Simulation summary

## InTaF6 (R-3m)
DFT (r2SCAN) results
remark: has imaginary modes; without LO-TO splitting
top optical phonon: 684 cm⁻¹

## CsAuSe3 (C2/c)
r2SCAN+rVV10 results
remark: without LO-TO splitting
top optical phonon: 238 cm⁻¹
experimental value: highest zone-centre phonon = 243 cm⁻¹ (powder, far-IR absorption)

## aluminum chromium molybdenum oxide AlCrMoO6 (P4_2nm)
r2SCAN+U results
remark: without LO-TO splitting
top optical phonon: 843 cm⁻¹

## barium vanadium oxide Ba3VO6 (Cmc2_1)
DFT (r2SCAN) results
remark: has imaginary modes; without LO-TO splitting
top optical phonon: 836 cm⁻¹

## scandium indium iridium oxide ScInIrO6 (P-31c)
DFT (r2SCAN) results
remark: without LO-TO splitting
top optical phonon: 723 cm⁻¹

## HfGe2O6 (C2/c)
DFT (r2SCAN) results
remark: without LO-TO splitting
top optical phonon: 980 cm⁻¹

## manganese titanium oxide Mn2Ti3O8 (C2/m)
r2SCAN+U results
remark: without LO-TO splitting
top optical phonon: 691 cm⁻¹

## thallium bismuth chloride Tl3BiCl6 (P4_2/m)
r2SCAN+rVV10 results
remark: has imaginary modes; without LO-TO splitting
top optical phonon: 265 cm⁻¹

## K2Co(HPO3)2·2H2O (C2/m)
r2SCAN+U results
remark: without LO-TO splitting
top optical phonon: 3497 cm⁻¹

## Na2Te2O7 (Imma)
DFT (r2SCAN) results
remark: without LO-TO splitting
top optical phonon: 841 cm⁻¹

## Ca3SiO (Imma)
DFT (r2SCAN) results
remark: without LO-TO splitting
top optical phonon: 393 cm⁻¹

## NaEu(CO3)2 (Pmc2_1)
DFT (r2SCAN) results
remark: has imaginary modes; without LO-TO splitting
top optical phonon: 1504 cm⁻¹

## IrO(PO4) (C2/c)
DFT (r2SCAN) results
remark: without LO-TO splitting
top optical phonon: 1052 cm⁻¹

## strontium zinc zirconium sulfide Sr2ZnZrS5 (Cmc2_1)
DFT (r2SCAN) results
remark: without LO-TO splitting
top optical phonon: 357 cm⁻¹

## yttrium palladium arsenide YPdAs (Pnma)
DFT (r2SCAN) results
remark: without LO-TO splitting
top optical phonon: 215 cm⁻¹

## TlSbF6 (R-3m)
DFT (r2SCAN) results
remark: has imaginary modes; without LO-TO splitting
top optical phonon: 630 cm⁻¹

## spinel Si3N4
DFT (r2SCAN) results
remark: without LO-TO splitting
top optical phonon: 981 cm⁻¹
experimental value: Si3N4 (beta, P63/m): highest zone-centre phonon = 1045 cm⁻¹ (ceramic, 300 K, micro-Raman)

## Hf2TiNi2Pd2As4 (Pm)
DFT (r2SCAN) results
remark: without LO-TO splitting
top optical phonon: 302 cm⁻¹

## zinc nickel fluoride ZnNiF5 (C2/c)
r2SCAN+U results
remark: without LO-TO splitting
top optical phonon: 644 cm⁻¹

## niobium oxide NbO2 (C2/m)
DFT (r2SCAN) results
remark: without LO-TO splitting
top optical phonon: 853 cm⁻¹

## MnAsO4·H2O (C2/c)
r2SCAN+U results
remark: without LO-TO splitting
top optical phonon: 3271 cm⁻¹

## Cd3Tl2Sb3 (C2/m)
r2SCAN+rVV10 results
remark: without LO-TO splitting
top optical phonon: 165 cm⁻¹

## Ge(SO4)2 (C2/c)
r2SCAN+rVV10 results
remark: without LO-TO splitting
top optical phonon: 1390 cm⁻¹

## BaNb2O6 (P-31m)
DFT (r2SCAN) results
remark: has imaginary modes; without LO-TO splitting
top optical phonon: 750 cm⁻¹